DFT results

C15 Fe2Ti (Fd-3m) was studied in r2SCAN meta-GGA, where its E_f equals -0.22 eV atom⁻¹. Measurements on Fe2Ti (P63/mmc) find a formation enthalpy of -81.6 kJ/mol (298 K, solution calorimetry in liquid Al).
aluminum carbide (Al3C) (P-3m1) was studied in r2SCAN meta-GGA, where its E_f equals 0.08 eV atom⁻¹.
Within r2SCAN meta-GGA, CuVN2 (Pna21) is found to have an E_f of -0.52 eV atom⁻¹.
zinc beryllium oxide (Zn4BeO5) (I-4) was studied in r2SCAN meta-GGA, where its E_f equals -1.87 eV atom⁻¹.
nickel cobalt tin oxide (NiCoSnO5) (P-1) was studied in r2SCAN+U+rVV10, where its E_f equals -1.14 eV atom⁻¹.
K8SrCdW4ReO24As (P1) was studied in r2SCAN meta-GGA, where its E_f equals -2.24 eV atom⁻¹.
FeNi2Bi (Pmma) was studied in r2SCAN+rVV10, where its E_f equals -0.04 eV atom⁻¹.
scandium manganese silicide (ScMn3Si) (P21/m) was studied in r2SCAN meta-GGA, where its E_f equals -0.39 eV atom⁻¹.
Au5Ge2As3 (P1) was studied in r2SCAN+rVV10, where its E_f equals 0.06 eV atom⁻¹.
cobalt vanadium oxide (Co2VO5) (Cc) was studied in r2SCAN+U, where its E_f equals -1.67 eV atom⁻¹.
Hf2PNSe (P-3m1) was studied in r2SCAN+rVV10, where its E_f equals -1.50 eV atom⁻¹.
TiTa3N6 (P21/c) was studied in r2SCAN+rVV10, where its E_f equals -1.42 eV atom⁻¹.